Calculated properties

r²SCAN gives GaAlS3 [No. 1] a lattice parameter along the a axis of 3.623 Å, a b-axis lattice constant of 6.996 Å and a lattice parameter c of 7.935 Å.
r²SCAN predicts that substitutional Hf on the Zr site (HfZr) (18-fold site) in Zr2Ru12Si7 [No. 174] (1 out of 4) has a lattice parameter along the a axis of 9.440 Å, a lattice parameter c of 3.887 Å, an average nearest-neighbor distance at the 18-coordinate dopant site of 3.136 Å and a volume change per atom of -0.124 %.
r²SCAN gives In substituting for Bi in Zr6Bi2As [P31m] (1 in 6) a lattice parameter along the a axis of 7.704 Å, a lattice parameter c of 3.928 Å, an average nearest-neighbor distance at the 9-coordinate dopant site of 3.034 Å and a volume change per atom of -0.516 %.
r²SCAN gives substitutional Si on the As site (SiAs) in Cd2Ge2P3As [No. 5] (1 out of 4) a lattice parameter along the a axis of 12.29 Å, a b-axis lattice constant of 5.821 Å, a lattice parameter c of 5.811 Å, an average nearest-neighbor distance at the 4-coordinate dopant site of 2.501 Å and a volume change per atom of -0.157 %.
r2SCAN+D3(BJ) predicts that Bi3Sb3Se2Te7 [No. 156] has a lattice parameter along the a axis of 4.282 Å and a lattice parameter c of 30.71 Å.
GGA-PBEsol predicts that Sr2AuN [P21/m] has a lattice parameter along the a axis of 3.715 Å, a b-axis lattice constant of 5.196 Å, a lattice parameter c of 9.587 Å, a density ρ of 7.062 g/cm3, a ⟨d_NN⟩ of 2.653 Å and an angle β between the conventional lattice vectors a and c of 101.1 deg.
GGA-PBEsol predicts that substitutional Zr on the U site (ZrU) in UCuSb [No. 194] (1 out of 12) has a lattice parameter along the a axis of 4.851 Å, a lattice parameter c of 5.598 Å, an average nearest-neighbor distance at the 14-coordinate dopant site of 3.063 Å and a volume change per atom of -0.708 %.
r²SCAN gives RaCd2P2 [No. 139] a lattice parameter along the a axis of 4.306 Å and a lattice parameter c of 13.94 Å.
GGA-PBEsol predicts that P substituting for Se in MgCd2SeTe2 [C2] (1 in 4) has a lattice parameter along the a axis of 7.534 Å, a b-axis lattice constant of 4.442 Å, a lattice parameter c of 10.01 Å, an average nearest-neighbor distance at the 4-coordinate dopant site of 2.518 Å and a volume change per atom of -1.002 %.
r²SCAN gives Sc2HfN2 [No. 166] a lattice parameter along the a axis of 3.215 Å and a lattice parameter c of 23.76 Å.
r2SCAN+D3(BJ) predicts that TaMoSe4 [No. 8] has a lattice parameter along the a axis of 13.01 Å, a b-axis lattice constant of 3.379 Å, a lattice parameter c of 11.69 Å, a density ρ of 7.749 g/cm3, a ⟨d_NN⟩ of 2.544 Å and an angle β between the conventional lattice vectors a and c of 98.77 deg.
HSE gives Ga7N3As4 [R3] a lattice parameter along the a axis of 9.605 Å, a lattice parameter c of 8.937 Å, a density ρ of 5.789 g/cm3, a ⟨d_NN⟩ of 2.138 Å and an average bond length from As to its 4 closest atoms of 2.420 Å.
r²SCAN predicts that Cd substituting for Nb (3-fold site) in Nb4AlC3 [P63/mmc] (4.17% Cd) has a lattice parameter along the a axis of 3.141 Å, a lattice parameter c of 24.46 Å and a volume change per atom of 0.677 %.
HSE gives B8N3P4As [No. 25] a lattice parameter along the a axis of 3.001 Å, a b-axis lattice constant of 6.007 Å and a lattice parameter c of 8.432 Å.
HSE predicts that Cd5HgTe6 [No. 1] has a lattice parameter along the a axis of 4.644 Å, a b-axis lattice constant of 8.036 Å and a lattice parameter c of 12.28 Å.
r²SCAN gives substitutional Cd on the Zn site (CdZn) in La4Pt3Zn [No. 25] (1 out of 4) a lattice parameter along the a axis of 4.018 Å, a b-axis lattice constant of 4.625 Å, a lattice parameter c of 11.22 Å, an average nearest-neighbor distance at the 9-coordinate dopant site of 3.173 Å and a volume change per atom of 0.782 %.
HSE predicts that ordered Sn0.25Si0.75 [No. 44] has a lattice parameter along the a axis of 4.027 Å, a b-axis lattice constant of 13.26 Å, a lattice parameter c of 6.984 Å, a density ρ of 3.616 g/cm3, a ⟨d_NN⟩ of 2.416 Å and a smallest separation between two non-hydrogen atoms of 2.372 Å.
Experimentally, CsPbBr3 (Pnma) has a = 8.255, b = 11.759, c = 8.207 Å (diffraction, on the paper's own axes) and a density of 4.86 g/cm³ (orthorhombic). HSE predicts that orthorhombic caesium lead bromide has a lattice parameter along the a axis of 9.993 Å, a b-axis lattice constant of 4.633 Å, a lattice parameter c of 17.07 Å, a density ρ of 4.871 g/cm3, a ⟨d_NN⟩ of 3.125 Å and a mean nearest-neighbour distance of Br of 3.008 Å.
r²SCAN predicts that Zr substituting for Ta in L12 TaRh3 [Pm-3m] (1 in 8) has a lattice parameter along the a axis of 3.877 Å, an average nearest-neighbor distance at the 12-coordinate dopant site of 2.777 Å and a volume change per atom of 0.602 %.
r²SCAN gives Pt substituting for Au (site 3 of 3) in Sc3NiAu2 [P-3m1] (25% Pt) a lattice parameter along the a axis of 4.649 Å, a lattice parameter c of 11.52 Å, an average nearest-neighbor distance at the 14-coordinate dopant site of 3.028 Å and a volume change per atom of -1.581 %.
r²SCAN predicts that substitutional Pb on the Sn site (PbSn) in K2SrSnBr6 [No. 146] (1 out of 4) has a lattice parameter along the a axis of 8.040 Å, a lattice parameter c of 20.43 Å, an average nearest-neighbor distance at the 6-coordinate dopant site of 3.035 Å and a volume change per atom of 0.433 %.
r²SCAN gives Nb4VRu [No. 123] a lattice parameter along the a axis of 3.199 Å, a lattice parameter c of 9.657 Å, a density ρ of 8.797 g/cm3, a ⟨d_NN⟩ of 2.749 Å and a minimum nearest-neighbour distance of 2.739 Å.
r²SCAN gives substitutional Si on the P site (SiP) (site 4 of 8) in ordered In0.75Ga0.25P [No. 160] (1 out of 24) a lattice parameter along the a axis of 4.094 Å, a lattice parameter c of 80.83 Å, an average nearest-neighbor distance at the 4-coordinate dopant site of 2.550 Å and a volume change per atom of 0.279 %.
r²SCAN gives substitutional Te on the Sb site (TeSb) in MgTiNi2Sb2 [No. 122] (25% Te-doped) a lattice parameter along the a axis of 5.963 Å, a lattice parameter c of 11.95 Å, an average nearest-neighbor distance at the 10-coordinate dopant site of 2.829 Å and a volume change per atom of 0.538 %.